HfO4W [C2/m] | r2SCAN | enthalpy of formation: -2.75 eV/atom
N (elemental nitrogen) [C222_1], at 1 gigapascals | rev-vdW-DF2 | cell volume per atom: 17.6 A^3/atom
Hf3TiC2S2 [P-6m2] | PET-MAD-S 1.6 (machine-learned potential) | enthalpy of formation: -1.50 eV/atom
Pb7S5SeTe [R3m] | GAM (remark: doubtful) | hole effective mass (harmonic mean over directions): 0.176 mₑ
Al5CoNiTi4 [Pm], -3% (010) biaxial strain, out-of-plane dimension fixed | HSE06 | density of electronic states g(E) within roughly 0.4 eV on either side of the Fermi level: 0.365 states/eV per atom | E_strain: 29.48 meV atom⁻¹ | mean in-plane normal stress in the tension-positive convention: -11.07 GPa
fluorite-type magnesium difluoride | r2SCAN | unit-cell edge length a: 4.904 Å | density: 3.510 g/cm3 | avg. NN distance rNN: 2.123 Å; vs measured: MgF2 (sellaite, P42/mnm): density = 3.15 g/cm³ (298 K)
Fe2S3 (diiron trisulfide) [R-3] | PBEsol+DMFT | largest persistent d-electron local moment in the paramagnet: 0.665 μ_B | max. d-shell μ_inst: 1.747 μ_B | ratio of the quasiparticle effective mass to the band mass: 1.716
CeFTe [P4/nmm] | r2SCAN | reflectivity R(λ = 589 nm): 28.27 % | optical constant n at 589 nm: 3.144 | extinction coefficient at 589 nm: 0.600 | optical constant n at 193 nm: 1.337 | extinction coefficient at 193 nm: 1.803
GaInS3 [P6_1], at 3 gigapascals | M08-SO | computed smallest valence-to-conduction band gap at the same k-point: 5.258 eV; vs measured: GaInS3 (P61) at ambient pressure: band gap = 2.73 eV (imaging spectroscopic ellipsometry)
ordered Sn2.5Si1.5C [Imm2] | r2SCAN | cell volume per atom: 23.0 A^3/atom
CdSSe5Zn5 [P3m1], -0.8% axial strain in the [11-20] direction | HSE06 | computed smallest valence-to-conduction band gap at the same k-point: 2.288 eV
C38H22 [P21/c] | HSE06+D3(BJ) (remark: doubtful: the cell isn't fully relaxed) | CBM effective mass: 3.03 mₑ
Hg4SSe3 [P3m1], on the lattice of Cd4SSe3 | PBEsol | K0: 61 GPa
HgMn4O5 [I4/m], non-spin-polarized | rSCAN (remark: doubtful: it includes the strain energy of another functional's geometry) | energy relative to the FM-initialized state: 2660 meV per Mn atom
As2CsMg4P [P4/mmm] | HSE06 | cell volume per atom: 26.3 A^3/atom
GeN2V3 [P6_3/mmc], in the Ti3GeN2 lattice | PBEsol | total magnetic moment per atom: 0.07 μ_B/atom
GeSe3Ti [R-3] | r2SCAN+D3(BJ) (remark: doubtful) | maximum spin magnetic moment on a single atom: 0.450 μ_B
ordered TiCoPdGa0.5Al0.5 [P-4m2], in the Mn2Co2Pd2GaAl lattice | HSE03 | total magnetic moment per atom: 0.49 μ_B/atom
Al4Au4Ni3PdPt4 [I4mm] | PBEsol | cell volume per atom: 14.2 A^3/atom
CsS2Y [R-3m] | PBEsol | cell volume per atom: 28.0 A^3/atom
AgAl4Co2Ni [Pmm2], in the Co2NiCuAl4 lattice | r2SCAN | Debye temperature ΘD from the average sound velocity: 554.8 K
half-Heusler ErNiBi [F-43m] | PBEsol+U | maximum spin magnetic moment on a single atom: 2.984 μ_B
Mo3Ta4 [I4/mmm], +2% [100] uniaxial strain, lateral dimensions fixed | r2SCAN-L | density of electronic states g(E) within roughly 0.2 eV on either side of the Fermi level: 0.906 states/eV per atom | E_strain: 6.230 meV atom⁻¹ | axial stress under uniaxial loading (tensile positive): 6.386 GPa
VCrB2 [C2/m] | r2SCAN | cell volume per atom: 8.6 A^3/atom
Ni7Zr2 [C2/m] | r2SCAN (remark: doubtful: it includes the strain energy of another functional's geometry) | enthalpy of formation: -0.41 eV/atom; vs measured: formation enthalpy = -413.4 kJ/mol (powder, calorimetry)
As2Ba3Cr2O5Sc2 [I4/mmm], (100) plane strained biaxially by -1% | PBEsol+DMFT | largest persistent d-electron local moment in the paramagnet: 3.791 μ_B | max. d-shell μ_inst: 3.997 μ_B
PtSe8Sn2Zr [P2/m], at 1 gigapascals | HSE06+D3 | longest center-to-vertex distance in the Se coordination polyhedron: 2.708 Å | dilatation ΔV/V: -4.386 %
ordered Pd4Se0.5S0.5 [P-4], +0.8% axial strain in the [100] direction | PBEsol | density of electronic states g(E) within roughly 0.2 eV on either side of the Fermi level: 0.485 states/eV per atom | E_strain: 0.422 meV atom⁻¹ | axial stress under uniaxial loading (tensile positive): 1.108 GPa
CdI2-type zirconium(IV) selenide, at 0.5 gigapascals | LDA | cell volume per atom: 23.1 A^3/atom
CoCu6Pt [P4/mmm], (001) plane strained biaxially by +1.6% | PBEsol | cell volume per atom: 11.8 A^3/atom
SnTl2GeP4 [Fmm2] | rMS-RPBEl | density of electronic states g(E) within roughly 0.2 eV on either side of the Fermi level: 0.200 states/eV per atom
UCo2Si2 [P4/nmm] | PET-OMat-S (machine-learned potential) | cell volume per atom: 14.2 A^3/atom